crystal; space group; case; lab value; method; result
CaAgGa₂Si; Imm2, no. 44; -; -; mBEEF; density of states within about 0.2 eV of the Fermi energy 0.202 states/eV per atom
tetragonal rutile VO₂; -; +1.5% biaxial strain in the (110) plane; -; DFT-LDA; "density of states within about 0.2 eV of the Fermi energy 0.648 states/eV per atom; spin polarization near EF 69.24 %; maximum spin magnetic moment on a single atom 0.891 μ_B"
TiRu2; Cmmm; -; -; rVV10; density of states within about 0.2 eV of the Fermi energy 1.173 states/eV per atom
TiSnTaSe₆; P3m1, no. 156; -; -; rVV10; "density of states within about 0.2 eV of the Fermi energy 0.385 states/eV per atom; VRH shear modulus G 21.40 GPa; E_Hill 54.17 GPa; single-crystal elastic constant C11 109.2 GPa; single-crystal elastic constant C12 28.88 GPa; single-crystal elastic constant C13 15.45 GPa"
MnSi₂; Fm-3m, no. 225; -; -; SCAN; "density of states within about 0.2 eV of the Fermi energy 0.441 states/eV per atom; average Fermi velocity 6.164 10⁵ m/s; spin polarization near EF -26.39 %; maximum spin magnetic moment on a single atom 2.063 μ_B"
ScTiZn; P4/nmm, no. 129; -; -; DFT-LDA; density of states within about 0.2 eV of the Fermi energy 0.979 states/eV per atom
Mg₅Zn; P-62m, no. 189; -; -; DFT (r2SCAN); "density of states within about 0.2 eV of the Fermi energy 0.330 states/eV per atom; orientationally averaged unscreened plasma frequency 6.420 eV; ħω_p,ab 6.042 eV; ωp ∥ c 7.117 eV; directionally averaged resistivity–mean free path product 12.20 10⁻¹⁶ Ω m²; resistivity–mean free path product in the basal plane 13.63 10⁻¹⁶ Ω m²"
ordered Ba₀.₇₅Sr₀.₂₅; I4/mmm, no. 139; -; -; r2SCAN+SOC; "density of states within about 0.2 eV of the Fermi energy 1.635 states/eV per atom; average Fermi velocity 2.073 10⁵ m/s"
TaAlB₄; P6/mmm, no. 191; -; -; DFT (PBEsol); "density of states within about 0.2 eV of the Fermi energy 0.132 states/eV per atom; VRH shear modulus G 182.8 GPa; E_Hill 433.4 GPa; single-crystal elastic constant C11 656.7 GPa; single-crystal elastic constant C12 110.0 GPa; single-crystal elastic constant C13 39.63 GPa"
La₂InNiB₂N₂; P-4m2, no. 115; -; -; DFT (r2SCAN); density of states within about 0.2 eV of the Fermi energy 0.320 states/eV per atom
NbMoS3Se; P3m1; -1.5% uniaxial strain along [11-20]; -; SCAN+rVV10; "density of states within about 0.2 eV of the Fermi energy 0.464 states/eV per atom; strain-induced change in total energy 2.732 meV per atom; applied uniaxial stress (σ > 0 for tension) -2.709 GPa"
cubic CaFeO₃; -; on the lattice of SrFeO3; CaFeO3 (Pnma): ordered moment 3.5 μB (for Fe, the larger of two Fe moments, in a spiral model, at 15 K, by neutron diffraction, on a powder); MS-B86bl; "density of states within about 0.2 eV of the Fermi energy 0.207 states/eV per atom; spin polarization near EF -16.94 %; maximum spin magnetic moment on a single atom 3.129 μ_B"
Hf₃Zn₂In; P4/mmm, no. 123; -; -; r2SCAN+SOC; density of states within about 0.2 eV of the Fermi energy 0.731 states/eV per atom
NbP; Cmcm, no. 63; -; -; hybrid DFT (HSE06); "density of states within about 0.2 eV of the Fermi energy 0.395 states/eV per atom; average Fermi velocity 5.107 10⁵ m/s"
MnCrB2; Amm2; on the lattice of WCrB2; -; TPSS; "density of states within about 0.2 eV of the Fermi energy 0.613 states/eV per atom; average Fermi velocity 2.281 10⁵ m/s; spin polarization near EF 30.40 %; maximum spin magnetic moment on a single atom 2.500 μ_B"
YCoAl₂; Cmcm, no. 63; on the lattice of YPdAl2; -; DFT (PBEsol); density of states within about 0.2 eV of the Fermi energy 0.832 states/eV per atom